Within r2SCAN+U, NaMo2O4 (P-1, #2) is found to have a volume of 14 Å3/atom.
alpha-Pa (no spin) was studied in DFT-r2SCAN, where its volume equals 24 Å3/atom. Measurements on Pa (I4/mmm) find a volume of 24.94 Å³/atom (diffraction).